revPBE gives ordered Ge0.5Sn0.5O2 (space group Cmmm) a cell volume per atom of 11.3 Å^3/atom.
PBEsol gives Ta3Fe3S8 (space group R-3m) (at the lattice parameters of Ru3Fe3S8) (remark: doubtful) an electronic DOS in a window of about ±0.4 eV centered on the Fermi energy of 0.709 states/eV per atom, a DOS spin polarization near EF of -29.33 % and a highest spin magnetic moment among all atomic sites of 1.750 Bohr magnetons.
PBEsol predicts that Fe2Co3Ni3 (space group Pmc21) has an a-axis lattice constant of 3.504 angstrom, a cell parameter along the b axis of 9.817 angstrom, a c-axis lattice parameter of 4.906 angstrom, a D_calc of 9.141 g/cm3, a mean distance to the closest neighbouring atom of 2.447 angstrom and a shortest bond length from Co to its first coordination sphere of 2.442 angstrom.
HSE06 predicts that a two-dimensional crystal of MnBiSbTe4 has a theoretical bandgap energy of 1.08 eV.
r²SCAN predicts that GeSiO4 (space group Cmmm) (at 6 GPa) has a harmonic average of the effective mass of holes over crystal directions of 1.243 m₀.
LDA predicts that cubic PbTiO3 (space group Pm-3m) (remark: doubtful) has a CBM effective mass of 0.61 m₀.
PBEsol gives HfZrN2 (space group P-6m2) (+2.4% biaxial strain in the (0001) plane) a cell volume per atom of 12.0 Å^3/atom.
In the lab, unstrained FePS3 (monoclinic layered, C2/m) shows an ordered moment of 4.52 μB (single crystal, for Fe, 2 K, single-crystal neutron diffraction). LDA predicts that FePS3 (space group C2/m) ((001) in-plane biaxial strain of -1.2%) (remark: not the ground state) has a highest spin magnetic moment among all atomic sites of 0.000 Bohr magnetons and a ⟨σ∥⟩ (tension positive) of -2.447 GPa.
MACE-MPA-0 (machine-learned potential) predicts that IrMoO5 (space group Amm2) ((001) in-plane biaxial strain of -2.4%) has an E_strain of 21.24 meV/atom and a ⟨σ∥⟩ (tension positive) of -10.86 GPa.
Measurements on Bi2S3 (orthorhombic, Pnma) find a density of 6.78 g/cm³ (298 K). PBE+D3(BJ) gives Bi2S3 (space group C2/m) a D_calc of 6.560 g/cm3, a mean distance to the closest neighbouring atom of 2.680 angstrom, an a-axis lattice constant of 14.35 angstrom, a cell parameter along the b axis of 3.971 angstrom, a c-axis lattice parameter of 9.187 angstrom and a conventional unit-cell parameter β of 95.84 °.
r2SCAN+rVV10 gives Ta4NbCr3C4 (space group Pm) (remark: doubtful: it includes the strain energy of another functional's geometry) a formation energy of -0.33 eV/atom.
PBE gives YPd3N2I2 (space group Cc) (ε_biax = -4.5% in the (001) plane, all other strains zero) a mean distance to the closest neighbouring atom of 2.183 angstrom, a shortest bond length from Y to its first coordination sphere of 2.205 angstrom and a longest Y bond length in the first coordination shell of 2.285 angstrom.